DFT results

RuGe [F-43m] | PBE | calculated lowest direct band-gap energy E_dir: 0.327 eV; vs measured: RuGe (B20 cubic, P213): band gap 0.15 eV (ceramic, electrical resistivity)